First-principles data

We ran MACE-MPA-0 (machine-learned potential) on sodium tellurite (Na₂TeO₃) [P3̄] and found that its average volume per atom is 15.7 Å3/atom. As measured, Na2TeO3 (P21/c) has a volume of 14.67 Å³/atom (diffraction).
When a 2D sheet of beta-gallium selenide (number of layers: 3) is calculated with revPBE+D3, the valence band maximum below the vacuum level is 5.17 eV. Experiment gives GaSe (phase not stated) an ionisation energy of 5.4 eV.
We ran DFT-PBEsol on a neutral missing Sr atom in Pd₂SrAs₂ [I4/mmm] (25-atom host supercell, chemical potentials taken from the elemental phases) (remark: doubtful: it includes the strain energy of another functional's geometry) and found that its E_f is 3.87 eV.
We ran DFT-PBE on the (101̄0) face of SnTiCu [P6₃mc] (t_film = 3.8 Å) and found that its density of states within about 0.2 eV of the Fermi energy is 1.635 states/eV per atom.
We ran LDA (VWN) on the (110) surface of L10 PdPt [P4/mmm] (17.5 Å film) and found that its density of states within about 0.2 eV of the Fermi energy is 1.897 states/eV per atom.
When Se [P3121] is calculated with PBE+D4, the mh* (harmonic average over directions) is 0.214 mₑ. Experimentally, Se (P3121) has a hole mass of 1.4 m_e (trigonal, density-of-states).
When the (100) face of monoclinic titanium monoxide (t_film = 9.7 Å) is calculated with CHGNet 0.3.0 (machine-learned potential), the surface energy per unit area is 0.74 J/m2.
When a neutral missing O atom (4-fold site) in monoclinic zirconium dioxide (24-atom host supercell) is calculated with HSE06@PBE, the calculated widest DOS gap near the Fermi level EF is 3.197 eV and the calculated energy gap between occupied and unoccupied states is 1.949 eV. In experiments on undoped ZrO2 (P21/c), the band gap is 5.5 eV.
When the (110) face of Al₄NiPtCo₂ [P4/mmm] (t_film = 9.9 Å) is calculated with DFT-PBEsol, the surface energy per unit area is 2.03 J/m2.
When a neutral Pt vacancy in Pt [Fm-3m] (27-atom cell, from the pure elements) is calculated with vdW-DF2 (remark: doubtful: it includes the strain energy of another functional's geometry), the E_f is -0.79 eV. Experiment gives Pt (fcc, Fm-3m) a vacancy formation energy of 1.35 eV.
When a neutral Te-on-Se antisite in WSeTe [P6̄m2] ((0001) biaxial strain ε = -0.5%, 24-atom cell, relative to the pure elements) is calculated with rev-vdW-DF2, the E_f is 0.72 eV.
We ran DFT-PBE on TaNbN [P4/nmm] and found that its E_form is -0.70 eV per atom.
When a 2D sheet of ordered Sb₂Se₁.₅Te₁.₅ [Pm] (layer number N = 1) is calculated with r²SCAN+D4, the average electron effective mass is 0.15 mₑ.
We ran PET-MAD-S 1.6 (machine-learned potential) on Li4PH [I41/a] and found that its stiffness matrix element C44 is 27.50 GPa, its highest Gamma-point phonon wavenumber of the calculated cell is 904.8 cm⁻¹, its Poisson's ratio (Hill) is 0.185, its longitudinal sound speed in the polycrystalline material is 7.146 km/s, its isotropic aggregate VS is 4.443 km/s and its Debye temperature derived from elastic moduli is 596.4 K.
We ran DFT-PBEsol on a neutral F interstitial in SnSi5 [I-4m2] (30-atom cell) and found that its maximum host-atom displacement is 0.018 Å.
When NiPt₃Si₄ [Pm] is calculated with rSCAN, the density of states within about 0.4 eV of the Fermi energy is 0.255 states/eV per atom.
We ran SevenNet-0 (machine-learned potential) on the (001) face of MnP-type nickel monosilicide (t_film = 5.6 Å) and found that its surface energy per unit area is 1.38 J/m2.
When a neutral Mo vacancy in TaMoS2Se2 [P3m1] (24-atom cell, from the pure elements) is calculated with PET-OMAD-S (machine-learned potential) (remark: doubtful: it includes the strain energy of another functional's geometry), the E_f is 5.48 eV.
When Si₄CSn₃ [Pmm2] is calculated with DFT-PBE, the density of states within about 0.4 eV of the Fermi energy is 0.135 states/eV per atom.
We ran PBE0@PBE on the (010) face of Al₂GaP₃ [Imm2] (t_film = 11.7 Å) and found that its calculated direct band gap is 3.215 eV.
When a neutral missing C atom (next to 4 Hf and 2 Ta) in TaHfC₂ [P4/mmm] (32-atom host supercell, chemical potentials taken from the elemental phases) is calculated with rev-vdW-DF2 (remark: doubtful: it includes the strain energy of another functional's geometry), the E_f is 1.56 eV.
When the (001) face of titanium dioxide(B) [C2/m] (t_film = 19.0 Å) is calculated with hybrid DFT (HSE06), the valence band maximum below the vacuum level is 7.94 eV. When TiO2 (P42/mnm) is measured, the ionisation energy is 7.36 eV (single crystal, (001) face, photoelectron spectroscopy).
When a neutral missing Al atom in GaAlCu₂S₄ [P3̄m1] (32-atom host supercell, chemical potentials taken from the elemental phases) is calculated with DFT-PBE, the E_f is 5.20 eV.
We ran DFT-PBE on substitutional Br on the S site in rhombohedral chromium sesquisulfide (1-in-18 replacement) (remark: doubtful: it includes the strain energy of another functional's geometry) and found that its substitution energy is 0.45 eV.